Calculated properties

tantalum (No. 229), at 3 GPa / revPBE / volume per atom 18.2 A^3/atom; vs expt.: Ta (Im-3m) at ambient pressure: volume = 18.01 Å³/atom (diffraction)
ScGe2SbS5 (P3m1) / rVV10 / calculated smallest direct gap 0.887 eV
tantalum ruthenium oxide (TaRuO4) (No. 14) / PBE / formation energy per atom -1.78 eV/atom
vacancy-ordered double perovskite potassium hexabromoplatinate(IV) (No. 225), +1.5% biaxial strain in the (001) plane / LDA (remark: doubtful) / average high-frequency dielectric constant 4.943 / directionally averaged long-wavelength refractive index 2.223